{"compound": "NaB15", "space_group": "Imma", "method": "rev-vdW-DF2", "average volume per atom [Å³/atom]": 7.9, "lab value": "volume = 7.92 Å³/atom (diffraction)"}
{"compound": "beta-UO3", "method": "B3LYP", "average volume per atom [Å³/atom]": 16.1, "lab value": "UO3 (Pm-3m): volume = 17.82 Å³/atom (diffraction)"}
{"compound": "WTe2", "space_group": "No. 31", "method": "revPBE+D3", "average volume per atom [Å³/atom]": 23.8}
{"compound": "orthorhombic perovskite SrHfO3", "space_group": "No. 62", "method": "r2SCAN+D4", "average volume per atom [Å³/atom]": 13.6}